| crystal | space group | system | experimental value | functional | volume [Å3/atom] |
|---|---|---|---|---|---|
| SiGe3 | R3m, No. 160 | - | - | GGA-PBE | 23.0 |
| C1b MnPtSb | - | - | volume = 19.86 Å³/atom (diffraction) | SevenNet-l3i5 (machine-learned potential) | 20.2 |
| intermetallic Pt3In3Sn2 | Pmm2, No. 25 | +1% isotropic strain within the (100) plane | - | MACE-MPA-0 (machine-learned potential) | 23.1 |
| MgZn4SeTe4 | Imm2, No. 44 | under uniaxial strain of -2.4% in the [001] direction | - | PET-MAD-S 1.6+D3(BJ) (machine-learned potential) | 27.5 |